Computed values

crystal & symmetry & theory & cell volume per atom [Å^3/atom] & experimental value \\
\hline
ZrZn5 & P2/m & DFT (PBEsol) & 15 & - \\
chalcopyrite CuAlS2 & I-42d & r2SCAN meta-GGA & 18 & volume 18.57 Å³/atom (diffraction) \\
Cu2ZnPbS4 & I-4 & r2SCAN meta-GGA & 21 & - \\
orthorhombic TiNbC2 & Pmm2 & MS-PBEl & 11 & - \\